First-principles data

dicesium tin hexaiodide double perovskite, -3% biaxial strain in the (001) plane / WC (remark: without LO-TO splitting) / ω_max(Γ): 170 cm^-1
tetragonal NiSi3P4 in No. 121, at 2 GPa / MACE-MPA-0 (machine-learned potential) (remark: without LO-TO splitting) / ω_max(Γ): 412 cm^-1
MgZn3O4 in Amm2 / DFT-PBEsol (remark: without LO-TO splitting) / ω_max(Γ): 580 cm^-1
orthorhombic zirconium orthogermanate in No. 51 / rigid-ion Morse (force field) (remark: without LO-TO splitting) / ω_max(Γ): 1028 cm^-1; vs experiment: ZrGeO4 (I41/a): highest zone-centre phonon 802 cm⁻¹ (powder, Raman spectroscopy)